crystal & space group & system & functional & remark & result & expt. \\
\hline
Au2 Zn3 & P$\bar{3}$m1 & - & r2SCAN+rVV10 & - & atomic volume 17 Å³ per atom & - \\
MgBeMn2Al4Mo3O16 & P3m1 & temperature: 300 & r²SCAN & without scattering by spins & r2SCAN-BTE phonon thermal conductivity at room temperature, maximised over all directions 13.11 W/(m·K); direction-averaged phonon thermal conductivity of the isotopically pure crystal at room temperature from the Boltzmann transport equation with r2SCAN 11.57 W/(m·K); κ$_{ph}$,a (300 K, r2SCAN BTE) 13.11 W/(m·K); lattice thermal cond. κ$_{latt}$ ∥ b (T = 300 K, r2SCAN, Boltzmann eq.) 13.11 W/(m·K); lattice thermal conductivity κ$_L$ in the c direction at room temperature from the phonon BTE with the r2SCAN functional 8.00 W/(m·K) & - \\
C1b MgAgAs & - & without spin polarization & r²SCAN & - & E$_{form}$ -0.4 eV/atom & - \\
HfZr2C2 & P-3m1 & - & r²SCAN & - & net magnetization 0.0 Bohr magnetons per atom & - \\
Mn4FeAl5Si5 & I4mm & - & r²SCAN & the magnetic order is undecided & net magnetization 0.1 Bohr magnetons per atom & - \\
Ga1 Ge1 In1 Ni3 & P$\bar{6}$m2 & spin-orbit: if heavy & r²SCAN & - & ρ$_{ph}$(300 K) along the most conductive axis 5.84 micro-ohm cm; electrical resistivity anisotropy ratio (max/min) 5.11; electrical resistivity due to phonon scattering at 77 K in the Ziman approximation, using r2SCAN with any correction for spin-orbit interaction 1.99 micro-ohm cm; r2SCAN phonon-limited temperature coefficient of resistivity α at room temperature with any correction for spin-orbit coupling 0.362 % per K; Drude momentum relaxation time of electrons at room temperature in r2SCAN, with any spin-orbit coupling correction included 15.1 fs; plasma frequency ω$_p$ (r²SCAN, with any spin-orbit correction) 5.07 eV & - \\
ilmenite-type TiSnO$_3$ & R$\bar{3}$ & - & G0W0 with the Bethe-Salpeter equation (from r2SCAN) & - & G0W0-BSE energy of the first direct exciton 3.03 eV; calculated exciton binding energy E$_b$ accounted for in the optical band gap 0.27 eV & - \\
Cu1 La1 O2 & P6$_3$/mmc & - & DD-r2SCANH with spin-orbit coupling & - & calculated energy band gap 4.4 eV & - \\
Cu2 Se3 Ti1 & C222 & temperature: 300 & derived from AMSET without the carriers' screening of phonons (r2SCAN's bands fitted to HSE06's, with spin-orbit coupling), and from the phonons' Boltzmann equation (r2SCAN+rVV10) & - & peak p-type ZT at 600 K with the lattice thermal conductivity scaled from 300 K 0.63 & - \\
BaRu2O6 & P-31m & - & HSE06, on the structure from r2SCAN, of the electrons alone, at long wavelengths & - & Δn 0.906; refractive index 2.491 & - \\
K1 Mn1 Te2 & I$\bar{4}$m2 & - & r²SCAN & - & ρ 4.31 g cm⁻³; decomposition energy (negative if stable) 127 meV atom⁻¹; E$_{coh}$ 2.90 eV/atom; density of states at the Fermi level 0.38 per eV per atom & - \\
As6 Ca1 Si4 Zn2 & P3 & - & HSE & - & calculated energy band gap 1.3 eV & - \\
Al1 P1 Si2 & R3m & - & r²SCAN & - & electronic part of the relative permittivity at the r²SCAN level 9.69 & - \\
Fe2 Ga5 Ge1 & P$\bar{1}$ & - & r²SCAN & - & ρ 6.53 g cm⁻³; decomposition energy (negative if stable) 202 meV atom⁻¹; E$_{coh}$ 3.32 eV/atom; density of states at the Fermi level 0.41 per eV per atom & - \\
Ge1 O5 Sc2 & C2/c & - & r2SCAN, at 300 K with vibrations & - & r2SCAN volume at room temperature including vibrational effects 12.79 Å³ per atom & volume 12.69 Å³/atom (diffraction) \\
In4 S3 & Pnnm & temperature: 300 & derived from AMSET without the carriers' screening of phonons (r2SCAN's bands fitted to HSE06's, with spin-orbit coupling), and from the phonons' Boltzmann equation (r2SCAN) & - & maximum figure of merit zT under electron doping at room temperature based on the computed lattice thermal conductivity 0.12 & - \\
Cu2 O4 Sr1 & Ibam & temperature: 300 & r2SCAN+U & - & largest eigenvalue of κ$_{lat}$ (r2SCAN+U, phonon BTE, T = 300 K) 22.30 W/(m·K); average lattice thermal conductivity of the isotopically pure crystal at room temperature (BTE, r2SCAN+U) 10.66 W/(m·K); four-phonon contribution to the total scattering rate of heat-carrying phonons at room temperature (BTE, r2SCAN+U) 8.0 %; Λ$_{50}$ (r2SCAN+U phonon BTE, 300 K) 13.1 nm; κ$_{ph}$,a (300 K, r2SCAN+U BTE) 22.30 W/(m·K); r2SCAN+U phonon thermal conductivity in the b direction at room temperature from the Boltzmann transport equation 4.28 W/(m·K) & - \\
Ca2 Ir1 Sr3 Zr1 & P4/nmm & - & GGA-PBEsol & - & atomic volume 38 Å³ per atom & - \\
Mo2 S4 Se2 Si1 & P$\bar{3}$m1 & temperature: 500 & Boltzmann equation in r2SCAN+rVV10 & - & direction-averaged lattice contribution to the thermal conductivity at 500 K from Boltzmann transport theory at the r2SCAN level 21.76 W/(m·K); κ$_{lat}$ along the lowest-conductivity axis (T = 500 K, BTE, r²SCAN) 0.73 W/(m·K); r2SCAN Boltzmann-transport lattice thermal conductivity anisotropy (highest/lowest direction) at 500 K 44.36; mean ratio of phonon line width to phonon frequency at 500 K (DFT-BTE, r2SCAN) 0.84 %; off-diagonal share of the lattice thermal conductivity at 500 K from r2SCAN Boltzmann transport 0.62 % & - \\
B1 In3 O6 & P6$_3$/m & - & HSE & - & calculated energy band gap 3.5 eV & - \\
O4 Ta1 V1 & I4$_1$md & - & Boltzmann equation in r2SCAN+U & without scattering by spins & κ$_{lat}$ anisotropy ratio (max/min) at room temperature from BTE calculations using r2SCAN with a Hubbard U correction 1.05; lattice thermal conductivity along the least conductive direction at room temperature (BTE, r2SCAN+U) 10.98 W/(m·K); average κ$_{lat}$ (r2SCAN+U, 300 K) 11.3 W/(m·K) & - \\
ordered BeTe$_{0.75}$Se$_{0.25}$ & P$\bar{4}$3m & - & r²SCAN & - & modulus of rigidity (G) 45 GPa; Young's modulus of elasticity 110 GPa & - \\
Mo6 O12 Pb1 & R$\bar{3}$ & (01$\bar{1}$2) facet & r²SCAN & - & ionisation energy 5.2 eV & - \\
N2 Sc1 Ti1 & R$\bar{3}$m & - & r²SCAN & - & minimum plasma energy over polarizations 5.61 eV; ratio of the two largest principal plasma energies (smaller/larger) 1; integrated solar absorptance A$_{sol}$ of an optically flat surface 46 %; visible light transmission (VLT) at 200 nm film thickness 1 %; −ε$_1$/ε$_2$ at 555 nm 0.00; reflectance (555 nm) 19 % & - \\